First-principles data

Within MACE-MPA-0+D3(BJ) (machine-learned potential), PtSnS2Se2 in P3m1 (uniaxial [1-100] strain of -1.2%) is found to have a cell volume per atom of 22.1 Å^3/atom.
WNbS3Se in P3m1 (+2% equibiaxial strain in (0001)) was studied in PBE+D3(BJ), where its ε_zz (z normal to the (0001) plane) equals -0.567 %.
SnPbCSe in R3m (under an applied pressure of 2 GPa) was studied in RPBE, where its calculated band gap equals 0.29 eV.
WHfGe2Si2 in C2 was studied in r²SCAN, where its cell volume per atom equals 15.7 Å^3/atom.
Within GGA-PBEsol, AlZnW2 in P4/mmm is found to have a ΔE_f of 0.22 eV per atom.
Within GGA-PBE, V3CP in Cmcm is found to have a largest on-site spin moment of 0.000 μB.
Ga4N3P in P3m1 was studied in PET-OMat-S (machine-learned potential), where its cell volume per atom equals 13.7 Å^3/atom.
A sheet of V2S3Se (+1% biaxial strain in its plane) was studied in r²SCAN (remark: doubtful), where its EA equals 5.49 eV.
Within r²SCAN, SiO2 in P6222 is found to have a cell volume per atom of 13.6 Å^3/atom. In the lab, it shows a volume of 13.23 Å³/atom (diffraction).
MoTaGe2Si2 in Amm2 was studied in GGA-PBE, where its density ρ equals 8.791 g/cm³, its average nearest-neighbor distance equals 2.693 Å, its lattice parameter along the a axis equals 4.688 Å, its b-axis length equals 4.694 Å, its c-axis lattice parameter equals 8.211 Å and its average nearest-neighbor distance at the 10-coordinate Ta site equals 2.716 Å.
Within LDA, Ag3Hg in Pm-3m is found to have a C44 of 46.53 GPa, a Poisson's ratio (Hill) of 0.390, a polycrystalline P-wave velocity of 3.628 km/s, a polycrystalline shear wave velocity of 1.544 km/s and a Debye temperature (elastic) of 202.0 K.
GeZr2O6 in C2 was studied in PBEsol0, where its calculated lowest direct band-gap energy E_dir equals 6.918 eV.
Within WC, bromine trifluoride in Cmc21 is found to have a calculated band gap of 1.94 eV.
Within GGA-PBE, TiVO4 in I-4m2 (+2.4% biaxial strain in the (001) plane) is found to have an ε_zz (z normal to the (001) plane) of -3.329 %.
Within PET-OMat-S (machine-learned potential), GeBi2Se2Te2 in Imm2 (remark: without LO-TO splitting) is found to have a maximum zone-center phonon frequency (no LO-TO splitting) of 184 cm-1.
NiFe4 in Fmmm ((001) plane strained biaxially by +2%, remaining dimensions unchanged) was studied in MACE-MPA-0 (machine-learned potential), where its total energy per atom referenced to zero strain equals 12.46 meV/atom and its average in-plane stress (tensile positive) equals 8.130 GPa.
Within MACE-MPA-0 (machine-learned potential), Ru2SrBaO6 in Amm2 (+0.75% equibiaxial strain in (100)) is found to have a cell volume per atom of 13.3 Å^3/atom.
Within GGA-PBE, ZnBeSeTe in P3m1 is found to have a calculated band gap of 1.30 eV.
Cd2MgTe3 in P3m1 was studied in HSE06@PBE, where its calculated band gap equals 1.67 eV.
Tl3AsSe2S in Cm (uniaxial [001] strain of +1.6%) was studied in PET-OMAD-S (machine-learned potential), where its cell volume per atom equals 27.2 Å^3/atom.
InHF2 in P4/mmm (-2.4% biaxial strain in the (001) plane) was studied in GGA-PBEsol, where its lattice parameter along the a axis equals 4.101 Å, its c-axis lattice parameter equals 3.699 Å, its density ρ equals 4.106 g/cm³, its average nearest-neighbor distance equals 1.950 Å, its min. F–1NN distance equals 2.050 Å and its distance from F to its farthest first-shell neighbor equals 2.050 Å.
SrPbTi2O6 in Pmm2 was studied in LAK, where its calculated lowest direct band-gap energy E_dir equals 3.459 eV.
Within PBE+D3(BJ), Nb2SSe3 in P-3m1 is found to have a calculated band gap of 0.00 eV.
Within GGA-PBEsol, CuZn2O3 in Cm is found to have a ΔE_f of -1.11 eV per atom.
Within LDA, rock salt tin(II) sulfide in Fm-3m (remark: doubtful: the gap is so narrow that the bands may be crossed or inverted) is found to have a calculated lowest direct band-gap energy E_dir of 0.020 eV. In the lab, SnS (orthorhombic, Pnma) shows a smallest direct gap of 1.3 eV (bulk).
SnPbPSb in R3m was studied in revPBE+D3(BJ) (remark: doubtful), where its harmonic average of the effective mass of holes over crystal directions equals 0.272 m_0.
Within GGA-PBEsol, Zn3CaS4 in P3m1 (remark: without LO-TO splitting) is found to have a maximum zone-center phonon frequency (no LO-TO splitting) of 374 cm-1.
Within HSE06@PBE, antimony sulfide iodide in Pnma is found to have a calculated band gap of 2.23 eV. Measurements on it find an optical gap of 1.95 eV (paraelectric, 300 K, optical absorption edge).
Within PET-OMAD-S+D3(BJ) (machine-learned potential), HfGeTe4 in Cmc21 (+0.75% equibiaxial strain in (010)) is found to have a cell volume per atom of 26.3 Å^3/atom. As measured, unstrained HfGeTe4 (Cmc21) has a volume of 29.03 Å³/atom (290 K, diffraction).
beta-tin(IV) nitride in P63/m was studied in PET-OMat-S (machine-learned potential), where its C44 equals 21.14 GPa.
Within GGA-PBE, nickel(II) orthosilicate spinel (spin-restricted) (remark: doubtful) is found to have an energy with respect to the ferromagnetically initialized state of 807.7 meV per Ni atom.
SnGe4SeTe4 in Cm (-3% equibiaxial strain in (100)) was studied in HSE (remark: doubtful), where its calculated band gap equals 0.42 eV.